DFT results

At the r2SCAN+rVV10 level, the reaction Si-H + NH3 → Si-NH2 + H2 of one molecule with one Si-H bond in Si44N62H26 model of a-SiN:H with 20% hydrogen content (scissile bond 1.49 Å, one site picked for low product energy, Si reaction center bound to 1 H and 3 N, departing H bound to 1 Si) (remark: barely checked against measurements; the glass is a bond-switching model; probably about 0.2 eV too low, to judge by coupled cluster on molecules) shows a transition-state energy (relative to the free gas and the empty glass) of 1.97 eV and an activation barrier (from the molecule's lowest state beside the bond) of 2.66 eV. At the B2GP-PLYP-D3(BJ)//ωB97X-D3(BJ) level, the electron-attachment-induced cleavage of vapor-phase CuCl(N2) into neutral Cu(N2) and the atomic chlorine anion (remark: not checked against measurements; a ligand is only loosely held, with no true bond) shows a thermochemical threshold energy at 0 K of 1.29 eV. According to rev-vdW-DF2, TiI adsorbed on Al-terminated γ-TiAl(110) (remark: this method missed its lab check) has a formation energy (against Ti(s), HI(g) and H2(g)) of -1.72 eV. At the r2SCAN on HSE06 geometries level, substitutional Ni on the In site in bixbyite In2O3 in Ia-3 (charge -1, spin 1, on the In site with 6 O at a mean 2.18 Å, about S6 symmetry, nucleus: In with 6 O at 2.15 to 2.23 Å, 3.3 Å from the atom with the most spin, mean of 6 alike) (remark: the isotropic part lacks core polarization) shows an isotropic ¹¹⁵In hyperfine coupling a of -15.8 MHz and an axial ¹¹⁵In hyperfine coupling b (A∥ = a + 2b) of -0.31 MHz. At the r2SCAN + spin-orbit coupling + Boltzmann transport with a constant mean free path level, Rh3La in R-3m (relaxed using the r2SCAN functional) (remark: not checked against measurements) shows a transverse orbital magnetoresistance Δρ/ρ (averaged over three axes, with field times mean free path at 100 T nm) of 2.5 %, a transverse orbital magnetoresistance Δρ/ρ (averaged over three axes, with field times mean free path at 1000 T nm) of 62 %, a longitudinal orbital magnetoresistance Δρ/ρ (averaged over three axes, with field times mean free path at 100 T nm) of 1.0 % and a longitudinal orbital magnetoresistance Δρ/ρ (averaged over three axes, with field times mean free path at 1000 T nm) of 20 %. According to RPBE//r2SCAN+rVV10, the ligand transfer F* + AlCl(CH3)2 → Cl* + AlF(CH3)2, which hands Cl to a top Al atom (originally bonded to 2 O and 2 F) on amorphous Al2O3 with 7.2 F/nm² (1.11 nm² slab cell) (remark: not checked against measurements; one patch of a glass that a learned potential made; the surface is metastable, as it has a lower form) has an adsorption energy before reaction (negative if bound) of -0.91 eV, a reaction energy (from the separated reactants to the separated products) of 0.08 eV, a reaction energy (from the separated reactants to the adsorbed products, before desorption) of -0.21 eV and a desorption energy of the gaseous product of 0.29 eV. At the LAK on r2SCAN geometries level, an O atom (bonded to 2 In and 1 Ga; 3.27 Å from the defect) at interstitial H (charge +1; as a hydroxyl; nearest metals Ga at 2.5 Å, In at 2.6 Å, In at 2.6 Å, In at 2.9 Å and In at 2.9 Å) in amorphous In-Ga-O with In:Ga = 1:2 (remark: such values missed their lab check; a learned potential made the glass; includes a lasting rearrangement of the glass) shows a quadrupole coupling C_Q of ¹⁷O of 4.86 MHz. At the RPBE//rev-vdW-DF2 level, Al5W(10-11) in P6322 (outer planes as cut: Al/Al/Al/Al at depths of 0.0/0.3/0.6/1.0 Å, number 2 by rising energy of 3 such terminations, which differ deeper down) (remark: not checked against measurements) shows a surface energy (at mid-range chemical potentials) of 1.35 J/m2. At the ωB97X-D3(BJ) level, gaseous In(SiCl3)Cl2 (name: dichloro(trichlorosilyl)indium) shows a In-Si distance of 2.515 Å, a In-Cl distance (center to ligand) of 2.305 Å, a Cl-In-Cl angle of 113 degrees and a Cl-In-Si angle of 124 degrees. At the r2SCAN meta-GGA level, LaGeI in P-3m1 (remark: without dispersion, so weakly bound layers or chains may lie too far apart) shows a lattice constant a of 4.421 Å and a lattice constant c of 11.986 Å. Measurements on LaGeI (P-3m1) find a = 4.272, c = 11.835 Å. According to r2SCAN+rVV10, a surface Ir atom (bonded to 9 Ir, and to C of the adsorbate; 0.2 Å above the adsorbate-free surface's top heavy atom; one of 2 alike) beside reacted CoCp(CO)2 (split into C5H5Co (on Ir) and 2 × CO (on Ir)) on adsorbate-free Ir (111) facet (adsorption density 0.98 nm⁻²) (remark: other products may be lower) has a shortest bond length Ir-Ir of 2.71 Å, a longest bond length Ir-Ir of 2.86 Å and a bond length Ir-C (to the adsorbate) of 1.83 Å. According to PBEsol + Kubo-Greenwood, randomly distributed substitutional Cl on C sites in WC in P-6m2 (2.9 defects per 100 lattice sites, i.e. 6% of the C sublattice, static lattice, directionally averaged) (remark: not checked against measurements; over 15% unsure, as the sampled cells differ; the extrapolation to zero broadening is over 20% unsure; the cells have too few levels near the Fermi level for a sure extrapolation) has a residual resistivity of 60.3 μΩ cm and a residual resistivity per defect concentration of 21 μΩ cm per % of sites. According to ωB97M-V//ωB97X-D3(BJ), the gas-phase dissociation HfCpH2⁺ → HfH2⁺ + Cp (remark: not checked against measurements) has a dissociation energy at 0 K of 5.50 eV. According to HSE06 hybrid DFT, a vacancy of O in HfO2 in Pca21 (in its lowest form at each charge) (remark: not checked against measurements) has a change in formation energy at a hydrostatic volume change of -1.5% (charge +2, Fermi level at the valence band top) of 11 meV, a change in formation energy at a hydrostatic volume change of +1.5% (charge +2, Fermi level at the valence band top) of -29 meV, a change in formation energy at -2% biaxial strain in the (001) plane (charge +2, Fermi level at the valence band top) of 134 meV, a change in formation energy at +2% biaxial strain in the (001) plane (charge +2, Fermi level at the valence band top) of -200 meV, a change in formation energy at -1% strain under uniaxial stress along [100] (charge +2, Fermi level at the valence band top) of 15 meV and a change in formation energy at +1% strain under uniaxial stress along [100] (charge +2, Fermi level at the valence band top) of -30 meV. According to RPBE//r2SCAN+rVV10, the reaction AsH3(g) → AsH2* + H* (dissociative adsorption; AsH2 goes to the Ge atom and H to the Sn atom) at neighbouring atoms of two dimers in one row (bare Ge and bare Sn) on bare Ge(001)-2×1 surface (in-plane supercell area 2.56 nm²) (remark: not checked against measurements) has a reaction energy (from the separated reactants to the product) of -0.38 eV. According to RPBE//r2SCAN+rVV10, the reaction HfCp(NMe2)3 → Hf(C5H5)(NMe2)2* + NMe2* (HfCp(NMe2)3 = (cyclopentadienyl)tris(dimethylamido)hafnium) on bare (111) face of copper (in-plane cell area 0.88 nm²) (remark: r2SCAN+rVV10 missed its lab check on barriers; crowded by its periodic images) has an activation barrier (from the adsorbed state) of 0.64 eV and a transition-state energy (relative to the separated reactants) of 2.83 eV. According to HSE06 on r2SCAN geometries, an O atom (bonded to 2 In, 1 Ga and 1 Zn; 2.86 Å from the defect) at an O vacancy (charge 0; the missing O was bonded to 1 Ga and 2 Zn; nearest metals Ga at 1.5 Å, Zn at 1.6 Å, Zn at 1.7 Å, Zn at 3.2 Å and Ga at 3.3 Å) in amorphous In-Ga-Zn oxide (In:Ga:Zn = 1:1:2) (remark: such values missed their lab check; a learned potential made the glass) has a quadrupole coupling C_Q of ¹⁷O of 3.93 MHz. At the PBE0-D3(BJ)//ωB97X-D3(BJ) level, gaseous ZnEt(NHtBu) (name: (tert-butylamido)(ethyl)zinc) (remark: not checked against measurements) shows a vertical ionization energy of 7.63 eV and an adiabatic ionization energy of 7.42 eV. At the ωB97M-V//ωB97X-D3(BJ) level, the gas-phase dissociative electron attachment e⁻ + SiHF → SiH + F⁻ (remark: not checked against measurements) shows a thermochemical threshold energy at 0 K of 2.88 eV. At the PBE0-D3(BJ)//ωB97X-D3(BJ) level, the gas-phase dissociative electron attachment e⁻ + RuBr → Ru + Br⁻ (remark: not checked against measurements; includes a large, rough spin-orbit shift; an atom's spin-orbit lowering may be too small) shows a thermochemical threshold energy at 0 K of -0.02 eV. At the ωB97X-D3(BJ) level, gaseous HfF(NMe2)⁺ (doublet, cation of: (dimethylamido)fluorohafnium) shows a zero-point energy of 2.304 eV. According to ωB97M-V//r2SCAN+rVV10, the reaction O-H* + O-SiH2I* → (O)2SiH2* + HI (later ligand exchange; following O-H* + SiH2I2 → O-SiH2I* + HI; the grafted Si is bonded to one O of the surface) on amorphous SiO2 surface with an OH density of 4.1 nm⁻² (in-plane supercell area 1.45 nm²) (remark: r2SCAN+rVV10 missed its lab check on barriers; one patch of a glass that a learned potential made) has an activation barrier of 0.82 eV and a reverse barrier (from the adsorbed products) of 0.93 eV. At the r2SCAN meta-GGA level, oxygen-vacancy–hydrogen complex near the interface of an amorphous SiO2 film on amorphous InGaZnO4 (within non-crystalline InGaZnO4, 0.8 Å from interface no. 1) (remark: one site in one model; the passivant doesn't stay bonded at the defect; not checked against measurements) shows a binding energy (positive if bound) relative to a free H atom (charge +1 before and after) of 4.15 eV. At the RPBE//rev-vdW-DF2 level, the reaction CHNH* → CNH* + H* on Si-terminated ZrSi2(021) (axes c < a < b) (remark: not checked against measurements) shows a reaction energy (each species adsorbed separately) of 0.52 eV.